Crystal; Symmetry; System; Theory; Result; measured
CsGeBrI2; Cm; -; MACE-MPA-0 (machine-learned potential); lowest optical phonon at the zone centre (negative if imaginary) 19.47 cm⁻¹; -
hexagonal YAlO3; -; -; GGA-PBEsol; "lowest optical phonon at the zone centre (negative if imaginary) 111.9 cm⁻¹; mean electronic relative permittivity 3.847; long-wavelength refractive index (mean over directions) 1.961; birefringence (extraordinary less ordinary index) -0.046"; "YAlO3 (Pnma): size of the birefringence 0.017 (single crystal, at 589 nm); YAlO3 (orthorhombic distorted perovskite (Pbnm), Pnma): electronic permittivity 3.7 (single crystal, along c, 300 K, spectroscopic ellipsometry); YAlO3 (orthorhombic, Pnma): refractive index 1.938 (single crystal, at 589 nm, birefringent)"
YAlN2; R-3m; -; PET-MAD-S 1.6 (machine-learned potential); lowest optical phonon at the zone centre (negative if imaginary) 126.9 cm⁻¹; -
ordered GaP0.5As0.5; #156; -; PBE+D3(BJ); lowest optical phonon at the zone centre (negative if imaginary) 61.60 cm⁻¹; -
TaSiC2; #186; -; SevenNet-l3i5 (machine-learned potential); lowest optical phonon at the zone centre (negative if imaginary) 59.08 cm⁻¹; -
CSi3; #156; -; PET-MAD-S 1.6 (machine-learned potential); lowest optical phonon at the zone centre (negative if imaginary) 157.9 cm⁻¹; -
CdH2O2; -; isolated sheet; GGA-PBEsol; lowest optical phonon at the zone centre (negative if imaginary) 216.9 cm⁻¹; -
MgZnNF; #156; -; SevenNet-0 (machine-learned potential); lowest optical phonon at the zone centre (negative if imaginary) -63.02 cm⁻¹; -